Computed values

Calculations on chalcopyrite copper aluminum disulfide [No. 122] with vdW-DF2 yield a shear modulus (isotropic average) of 33.1 GPa, a Young's modulus (isotropic average) of 85.0 GPa, a ν (polycrystalline) of 0.284, an elastic constant C11 of 91.9 GPa, an elastic constant C12 of 49.4 GPa and an elastic constant C13 of 53.1 GPa.
With r2SCAN-L, we obtain for orthorhombic silicon diselenide [No. 72] a lattice parameter a of 6.241 Å, a cell length b of 9.829 Å and a c of 5.899 Å. Experimentally, it has a = 5.76, b = 6.03, c = 9.76 Å (diffraction, on the paper's own axes).